Calculated properties

When Y3Fe2Ge7 in Cmmm is calculated with r2SCAN, the volume is 18.6 Å³ per atom.
We ran r2SCAN on Au2GaBO4 in I-4 and found that its volume is 11.5 Å³ per atom.
We ran r²SCAN+rVV10 on Nd3NS3 in Pnma and found that its volume is 22.9 Å³ per atom.
When Ti3BeP2 in Pnma is calculated with r2SCAN, the volume is 13.2 Å³ per atom.
We ran r2SCAN on C14 ZrFe2 in P63/mmc and found that its volume is 15.0 Å³ per atom. In the lab, ZrFe2 (Fd-3m) shows a volume of 14.83 Å³/atom (diffraction).
When KClO4 in Pnma is calculated with r²SCAN+rVV10, the volume is 14.3 Å³ per atom. As measured, KClO4 (Pnma) has a volume of 14.80 Å³/atom (120 K, diffraction).
We ran r2SCAN on Ca16Al24Cr3WO64 in I-4 and found that its volume is 14.9 Å³ per atom.
We ran r²SCAN+rVV10 on AgIn7Te4Se16 in I-4 and found that its volume is 28.1 Å³ per atom.
We ran r2SCAN on PbHoCuSe3 in Pnma and found that its volume is 24.2 Å³ per atom.
We ran r2SCAN on YPt2Al2 in I4/mmm and found that its volume is 18.4 Å³ per atom.
When Sc2OsSn in Fm-3m is calculated with r²SCAN+rVV10, the volume is 18.7 Å³ per atom.
When C15 HfFe2 in Fd-3m is calculated with r2SCAN, the volume is 14.4 Å³ per atom.